First-principles data

CaLaRu2O6 (Fm-3m) by MACE-MPA-0 (machine-learned potential) => volume 12.5 Å³ per atom
rhombohedral GaInNSb (#160) by rev-vdW-DF2 => volume 20.1 Å³ per atom
galena (PbS) (Fm-3m) by r2SCAN+rVV10 => volume 26.2 Å³ per atom [experiment: volume = 25.91 Å³/atom (150 K, diffraction)]
orthorhombic Ge3HfSn2S9 (#65) by r²SCAN => volume 25.2 Å³ per atom
monoclinic InAl3O6 (#8) by PBE => volume 10.9 Å³ per atom
cubic SiSn (#216) by LDA => volume 25.9 Å³ per atom
orthorhombic ZrGe3O8 (#21), -2% (100) biaxial strain by PBEsol => volume 11.2 Å³ per atom
GeSiO4 (Cmmm), +1% biaxial strain in the (100) plane by PET-OMAD-S (machine-learned potential) => volume 8.8 Å³ per atom